{"formula": "cesium platinum carbide Cs2PtC2", "sg": "P-3m1, no. 164", "xc": "SCAN", "effective mass of electrons [m_e]": 0.31}
{"formula": "Rh-Co compound RhCo3", "sg": "Cmmm, no. 65", "case": "+0.8% isotropic strain within the (010) plane", "xc": "DFT-PBE", "magnetic moment [μB per atom]": 1.44}
{"formula": "ordered LiTa0.5Nb0.5O3", "sg": "R3, no. 146", "case": "-2% isotropic strain within the (0001) plane", "xc": "DFT-PBEsol", "lattice strain perpendicular to the (0001) planes [%]": 1.275}
{"formula": "molybdenum diselenide", "case": "two-dimensional crystal, uniaxially strained in-plane by +1%, normal to a shortest lattice vector", "xc": "DFT-PBEsol", "electron affinity [eV]": 3.85}
{"formula": "Ni6BPb2", "sg": "P-62m, no. 189", "xc": "MACE-MPA-0 (machine-learned potential)", "remark": "without LO-TO splitting", "highest optical phonon frequency at Γ [1/cm]": 459}
{"formula": "potassium manganese iron oxide KMn4Fe3O12", "sg": "Im-3, no. 204", "xc": "DFT-r2SCAN", "largest atomic spin magnetic moment [Bohr magnetons]": 4.050}
{"formula": "potassium indium chloride K3InCl6", "sg": "Fm-3m, no. 225", "case": "external pressure of 4.5 GPa", "xc": "DFT-r2SCAN", "volume per atom [Å³ per atom]": 27.4, "experimental value": "K3InCl6 (P21/c) at ambient pressure: volume = 27.65 Å³/atom (295 K, diffraction)"}
{"formula": "hafnium molybdenum niobium sulfide HfMoNbS6", "sg": "P3m1, no. 156", "xc": "PBE+D3(BJ)", "density ρ [g/cc]": 5.512, "nearest-neighbor distance averaged over all atoms [Å]": 2.471, "lattice parameter a [Å]": 3.379, "c-axis lattice parameter [Å]": 17.05, "⟨d⟩ from the Mo site to its 6 NNs [Å]": 2.444}
{"formula": "Ni3Sn2Bi2", "sg": "Cm", "xc": "DFT-PBE", "DOS near EF (about ±0.2 eV) [states/eV per atom]": 0.448}
{"formula": "ordered Mg0.5Cd0.5Ga2O4", "sg": "F-43m, no. 216", "xc": "DFT-PBE", "remark": "without LO-TO splitting", "highest optical phonon frequency at Γ [1/cm]": 708}
{"formula": "sodium niobium sulfide NaNbS2", "sg": "P63/mmc, no. 194", "case": "-2.25% isotropic strain within the (0001) plane", "xc": "GW (G0W0@PBE)", "calculated electronic band gap [eV]": 1.03}
{"formula": "ordered Ge0.5Si0.5O2", "sg": "Cmmm, no. 65", "case": "fixed SnSiO4 cell", "xc": "DFT-PBE", "calculated electronic band gap [eV]": 1.12}